First-principles data

Sc2B (R-3m), constrained to the Y2B lattice by DFT-HSE06 → lowest optical phonon at the zone centre (negative if imaginary) 189.2 cm⁻¹
InGa2Sb3 (C2221) by PET-OMat-S (machine-learned potential) → elastic Debye temperature 216.1 K
CdGa2Se2Te2 (C2) by DFT-HSE06 → formation energy -0.61 eV per atom
InP (P42/mnm) by M06-2X → calculated band gap 3.85 eV [observed: InP (F-43m): band gap 1.42 eV]
HfRh2Ni (P4/mmm) by DFT-r2SCAN → formation energy -0.69 eV per atom
Ti2Pt2SnSi (P-4m2) by DFT-r2SCAN → bulk modulus 165 GPa
ZrRuSn (P-62m) by DFT-PBEsol → elastic constant C33 211.0 GPa, elastic constant C44 85.06 GPa, Poisson's ratio (Hill average) 0.375, longitudinal speed of sound in a polycrystal 4.924 km/s, transverse speed of sound in a polycrystal 2.200 km/s, elastic Debye temperature 280.3 K
AuCd-type MoPt, under uniaxial strain of +0.5% in the [001] direction by PET-MAD-S 1.6 (machine-learned potential) → volume 15.2 Å³ per atom
AlBP2 (P-4m2), under uniaxial strain of -1.5% in the [110] direction by r2SCAN+D3(BJ) → volume 15.5 Å³ per atom
TaRuNiCu (Pmmm), -2.4% biaxial strain in (001), no Poisson relaxation by PET-OMat-S (machine-learned potential) → energy relative to the unstrained cell 27.90 meV/atom, mean in-plane stress, positive in tension -14.79 GPa
YGe3 (Cmcm), under uniaxial strain of +1% in the [010] direction by DFT-r2SCAN → volume 20.8 Å³ per atom
Sc5Co4Ni (P4/mmm), under uniaxial strain of +2.4% in the [100] direction by DFT-r2SCAN → density of states within about 0.2 eV of the Fermi level 0.392 states/eV per atom, spin polarisation near the Fermi level 25.85 %, largest spin moment on one atom 1.163 μB, energy relative to the unstrained cell 4.688 meV/atom, uniaxial stress, positive in tension 4.045 GPa
MgZn3S4 (P3m1) by EV93 → calculated smallest direct gap 2.979 eV [observed: Zn0.75Mg0.25S (alloy, P63mc): band gap 3.95 eV (film, 300 K, optical transmission)]
ZrTiC2 (Pmmn) by DFT-r2SCAN → density of states within about 0.2 eV of the Fermi level 0.132 states/eV per atom
BaSb2As2O11 (R-3m) by MACE-MPA-0 (machine-learned potential) → lowest optical phonon at the zone centre (negative if imaginary) -168.2 cm⁻¹
Ca6PtAg (Amm2), +1.5% uniaxial strain along [010] by HSE12+SOC → calculated band gap 0.00 eV
YbLuCo4 (I-4m2) by HISS → calculated band gap 0.00 eV
Cd2SnGeP4 (I-4) by DFT-HSE06 (remark: without LO-TO splitting) → highest zone-center phonon frequency 375 cm⁻¹
Fe6IrRh2Au3 (C2/m) by PBEsol+DMFT → calculated band gap 0.00 eV
HfSn2S6 (P-31m) by HSE03+SOC → calculated smallest direct gap 1.561 eV
Cu2ZnSnSe2Te2 (Fmm2) by DFT-PBEsol → elastic Debye temperature 224.4 K
Ba2SrBi2 (P-3m1) by DFT-PBEsol → formation energy -0.92 eV per atom
Ta3W (Pm-3n) by DFT-HSE06 → calculated band gap 0.00 eV
BaZnGa (P63/mmc) by DFT-PBEsol → volume 27.5 Å³ per atom